First-principles data

Q: What does HSE give for Ba2SrMgSe4 in P2/m?
A: The calculated E_gap is 2.72 eV.

Task: estimate the HSE result for cesium dichlorobromide in R-3m.
Answer: calculated E_gap 3.89 eV

Task: estimate the HSE06@PBE result for 4H-ZnS in P63mc.
Answer: calculated E_gap 3.35 eV
As measured, ZnS (P63mc) has a band gap of 3.85 eV (4H).

Q: What does HSE give for magnesium sesquicarbide in C2/m?
A: The calculated E_gap is 2.32 eV.

Q: What does evGW0@r2SCAN give for CaC2-type barium peroxide?
A: The calculated E_gap is 4.16 eV.

Task: estimate the HSE result for magnesium cyanamide in R-3m.
Answer: calculated E_gap 5.13 eV

Q: What does v2-sregTM give for PtAuIn3 in P2/c (periodic 2/2 multilayer)?
A: The calculated E_gap is 0.00 eV.

Task: estimate the DFT-LDA result for Mg4ZnHgAs4 in P3m1 (periodic 1/1 multilayer).
Answer: calculated E_gap 0.00 eV

Q: What does mBJ give for SrMgPF in P4/nmm?
A: The calculated E_gap is 2.79 eV.

Q: What does GGA-PBEsol give for Y6PdPtZn4 in Pmmm (1 + 1 superlattice)?
A: The calculated E_gap is 0.00 eV.

Q: What does vdW-DF-cx give for Ca6SnGeO2 in Pmma (2 + 2 superlattice) (remark: doubtful)?
A: The calculated E_gap is 0.00 eV.

Q: What does HSE give for BaSrCa4SeTe5 in C2/m (2 + 2 superlattice)?
A: The calculated E_gap is 2.32 eV.

Q: What does HSE give for LaYScGaC in Pmmm (1 + 1 superlattice)?
A: The calculated E_gap is 0.00 eV.

Q: What does HSE give for HfTiPd2Ni2Al2 in P-4m2 (1 + 1 superlattice)?
A: The calculated E_gap is 0.00 eV.

Q: What does OFR2 give for Nb5Pd in P4/mmm?
A: The calculated E_gap is 0.00 eV.

Q: What does HISS give for Ni4AlGaSi2Ge4 in P1 (periodic 1/1 multilayer)?
A: The calculated E_gap is 0.00 eV.

Task: estimate the SOGGA result for Na4SiGeO6 in Cm (periodic 2/2 multilayer).
Answer: calculated E_gap 3.31 eV

Task: estimate the SG4 result for HfTaSi in Pnma.
Answer: calculated E_gap 0.00 eV

Q: What does HSE12s give for In8TeSeS2 in Pmm2 (periodic 2/2 multilayer)?
A: The calculated E_gap is 0.00 eV.

Task: estimate the MS-PBEl result for BaEuCu2Se2F2 in P4mm (periodic 1/1 multilayer).
Answer: calculated E_gap 0.17 eV

Task: estimate the WC result for hexagonal lutetium oxide.
Answer: calculated E_gap 3.78 eV
When Lu2O3 (Ia-3) is measured, the band gap is 5.5 eV.

Q: What does GGA-PBEsol give for BiInAsP in R3m (periodic 1/1 multilayer)?
A: The calculated E_gap is 0.00 eV.

Q: What does r2SCAN+D3(BJ) give for silver(II) fluoride in Immm?
A: The calculated E_gap is 0.00 eV.
When AgF2 (alpha-AgF2, Pbca) is measured, the band gap is 2.2 eV (ceramic, spectroscopic ellipsometry).

Q: What does HSE give for Sr2MgH6 in P-3m1?
A: The calculated E_gap is 3.72 eV.

Task: estimate the HSE06+D3 result for an atomically thin sheet of germanium phosphide (bilayer, parallel stacking, P over P).
Answer: calculated E_gap 1.67 eV

Q: What does PBEsol+DMFT give for Ni2Al in I4/mcm?
A: The calculated E_gap is 0.00 eV.

Q: What does HSE give for Zn2Ga2O5 in R3m?
A: The calculated E_gap is 2.95 eV.

Task: estimate the HSE result for CuHg2GaSe4 in I-42m.
Answer: calculated E_gap 0.46 eV

Q: What does AM05 give for Rb2LaReN4 in I-4?
A: The calculated E_gap is 2.00 eV.

Task: estimate the DD-r2SCANH result for chalcopyrite zinc silicon phosphide.
Answer: calculated E_gap 2.03 eV
Experiment gives it a band gap of 2.14 eV (124 K, pseudodirect or indirect, weak, E perpendicular to c, possibly defect-related, absorption).

Task: estimate the HSE result for LaAuO3 in Ama2.
Answer: calculated E_gap 3.40 eV

Task: estimate the WC result for Zr3GaN in Cmcm.
Answer: calculated E_gap 0.00 eV